cubic YCoZn4 [F-43m] by HSE06 -> calculated band gap 0.29 eV
tetragonal Zn2SSe [I-42d] by DD-r2SCANH -> calculated band gap 3.25 eV
tetragonal Ir4Rh5Ni [P4/mmm], under uniaxial strain of -0.5% in the [001] direction by PBEsol -> calculated band gap 0.00 eV
rhombohedral TlSiP [R3m] by r2SCAN (remark: doubtful: the gap is so narrow that the bands may be crossed or inverted) -> calculated band gap 0.03 eV
BaHfN2 [P4/nmm] by LDA -> calculated band gap 1.20 eV [experimental value: band gap 2.17 eV (polycrystal, optical absorption edge)]
Cs2YScSe4 [P-3m1] by DD-PBE0 -> calculated band gap 2.60 eV
orthorhombic C6H2Br2N2O [P212121], P = 4 GPa by HSE12s -> calculated band gap 2.41 eV
orthorhombic Tl2In2SbTe3 [Imm2] by HSE06 -> calculated band gap 0.00 eV
tetragonal Rb5CuO2Te [P4/mmm] by DD-r2SCANH -> calculated band gap 3.30 eV
tetragonal MnFe2Co [I4/mmm] by LDA -> calculated band gap 0.00 eV
hexagonal HgTe (mercuric telluride) [P63/mmc], P = 4 GPa by HSE12 -> calculated band gap 0.00 eV [experimental value: HgTe (F-43m) at ambient pressure: band gap 0.0 eV (300 K)]
Ba3Au2Hg2Sb4 [P-3m1] by CAM-B3LYP (remark: doubtful) -> calculated band gap 1.21 eV
pyrite-type silicon dioxide by DD-PBE0 -> calculated band gap 7.62 eV [experimental value: SiO2 (phase not stated): band gap 9.0 eV (indirect)]
SnGe11Si2 [R3m], at 6 GPa by GW (G₀W₀@HSE06) (remark: doubtful) -> calculated band gap 0.47 eV
BaAlCuS3 [Cmcm] by HSE06 -> calculated band gap 1.74 eV
tetragonal Y4ScP5 [I4/m] by HSE06 -> calculated band gap 0.00 eV